Simulation summary

At the GGA-PBEsol level, Sn2BiTaO6 [Pmm2, orthorhombic] shows a calculated band gap of 1.45 eV.
At the GGA-PBEsol level, caesium bismuth bromide [P-3m1, trigonal] (+1.5% strain applied along the [1-100] axis) shows a calculated band gap of 2.38 eV. Experiment gives unstrained Cs3Bi2Br9 (P-3m1) an optical gap of 2.62 eV (powder, absorption edge).
At the GGA-PBE level, Fe2RhNi [P4/mmm, tetragonal] (-0.75% strain applied along the [001] axis) shows a mean transverse normal strain of 0.267 %.
According to GGA-PBE, ScLuTa2O8 [Imm2, orthorhombic] has a crystallographic density D_x of 7.823 g/cm³, a mean nearest-neighbour distance of 2.004 Å, a lattice parameter along the a axis of 6.828 Å, a b-axis lattice constant of 6.870 Å, a c lattice constant of 6.424 Å and a mean bond length between the Lu site and its 6 nearest neighbours of 2.186 Å.
According to GGA-PBEsol, Ni3Au [R-3m, rhombohedral] (+0.75% [1-100]/[11-20] shear strain) has a mean nearest-neighbour distance of 2.469 Å, a minimum first-shell distance around Ni of 2.416 Å and a longest Ni–neighbour distance in the first coordination sphere of 2.704 Å.
According to GGA-PBE, CuFeF4 [Cmmm, orthorhombic] (remark: doubtful) has a N(E) within ~0.2 eV of E_F of 0.626 states/eV per atom and a spin polarisation near the Fermi level of -99.43 %.
At the PET-MAD-S 1.6 (machine-learned potential) level, tungsten mononitride [P6_3/mmc, hexagonal] shows a volume per atom of 10.0 Å³ per atom. In the lab, WN (P-6m2) shows a volume of 10.23 Å³/atom (diffraction).
At the GGA-PBEsol level, TaMoO4 [Cmmm, orthorhombic] shows a formation energy of -2.32 eV/atom.